Simulation summary

[HSE06] CdAg (P4/mmm, no. 123): mean atomic volume = 19.2 Å³ per atom [measured: CdAg (Pm-3m): volume 18.46 Å³/atom (diffraction)]
[LDA] AlZnCuAg (F-43m, no. 216): mean atomic volume = 13.7 Å³ per atom
[PBEsol] Cs3O4F (I4/mmm, no. 139): mean atomic volume = 23.4 Å³ per atom
[SCAN+rVV10] MgLi2Cl4 (Cmmm, no. 65): mean atomic volume = 18.7 Å³ per atom
[r2SCAN] CsCl-type FeSi: mean atomic volume = 10.2 Å³ per atom
[r²SCAN+rVV10] CdPb4STe4 (R-3m, no. 166): mean atomic volume = 31.1 Å³ per atom
[HSE06] Ta2TiGe6 (C222, no. 21): mean atomic volume = 15.8 Å³ per atom
[PET-OMAD-S (machine-learned potential)] Co2GaAl (P4/mmm): mean atomic volume = 11.3 Å³ per atom
[MACE-MPA-0 (machine-learned potential)] orthorhombic MgSiN2, ε_[100] = -2.4%, uniaxial: mean atomic volume = 10.7 Å³ per atom
[HISS] HfAs (P4/nmm, no. 129): mean atomic volume = 19.5 Å³ per atom
[HSE06] CuPtAg4 (C2/m): mean atomic volume = 16.3 Å³ per atom
[r2SCAN] CuPtSr (P-6m2, no. 187): mean atomic volume = 22.4 Å³ per atom
[HSE06] Ga6PtNiCo4 (I4/mmm, no. 139), at 15 GPa: mean atomic volume = 11.4 Å³ per atom
[mBEEF] TiSi3C4 (Amm2, no. 38): mean atomic volume = 10.9 Å³ per atom
[HISS+SOC] Be2Si2BiSb3 (C2): mean atomic volume = 24.7 Å³ per atom
[r²SCAN+D3(BJ)-ATM+SOC] AuMoZr2 (Fm-3m, no. 225), +2% (001) biaxial strain: mean atomic volume = 19.2 Å³ per atom
[PBEsol] BePb2S3 (Immm, no. 71): mean atomic volume = 20.8 Å³ per atom
[PBEsol] Fe3Mn2 (Fmmm, no. 69): mean atomic volume = 10.7 Å³ per atom
[HSEsol] In4HgSeTe2 (P2/m), at 2 GPa: mean atomic volume = 26.0 Å³ per atom
[PBEsol] HfZrGe2O8 (I-4m2): mean atomic volume = 11.7 Å³ per atom
[SevenNet-l3i5 (machine-learned potential)] CdAgKS2 (P2/c, no. 13): mean atomic volume = 27.9 Å³ per atom
[r²SCAN+rVV10] Al2CuAg (Pmm2, no. 25): mean atomic volume = 14.6 Å³ per atom
[SevenNet-0 (machine-learned potential)] In2Mg (Cmmm, no. 65): mean atomic volume = 25.0 Å³ per atom
[HISS] HgNiYGe2 (I-4m2, no. 119), +0.75% (001) biaxial strain: mean atomic volume = 18.5 Å³ per atom